Calculated properties

Formula & Symmetry & System & expt. & Functional & Remark & Result \\
\hline
Co4Pt2Ni2Al3Si & Fmm2 & - & - & GGA-PBEsol & - & heat of formation -0.12 eV per atom \\
rhombohedral CdInBiTe & R3m & - & - & r²SCAN & - & calculated energy band gap 0.00 eV \\
ScRuNiIn & F-43m & - & - & LDA & - & bulk modulus K 171 GPa \\
monoclinic germanium monosulfide (GeS) & P2$_{1}$/m & - & GeS (Pnma): volume 20.48 Å³/atom (diffraction) & r2SCAN+D3(BJ) & - & cell volume per atom 24.0 Å³ per atom \\
cubic LaSc$_{3}$N$_{4}$ & P$\bar{4}$3m & - & - & HSE & - & calculated smallest valence-to-conduction band gap at the same k-point 3.192 eV \\
triclinic RbScTeSe & P1 & - & - & LDA & doubtful & m$_{e}$* 0.67 m_0 \\
rhombohedral zirconium disulfide (ZrS$_{2}$) & R$\bar{3}$m & +3% equibiaxial strain in (0001) & - & r2SCAN+D3(BJ) & - & strain energy per atom 19.63 meV atom⁻¹; average in-plane stress (tensile positive) 4.381 GPa \\
triclinic TlCdInI$_{5}$Br & P1 & - & - & HSE & - & cell volume per atom 42.2 Å³ per atom \\